First-principles data

Compound  Space group  Case  Functional  Result  experiment
WVN₂  Pmn2₁  -  r2SCAN meta-GGA  DOS within ~0.2 eV of EF 0.683 states/eV per atom  -
InAl4N5  R-3m  -2.25% biaxial strain in the (0001) plane  LDA (VWN)  theoretical energy gap 2.7 eV  Al0.8In0.2N (alloy, P63mc): band gap = 4.24 eV (film, along c, 300 K, spectroscopic ellipsometry)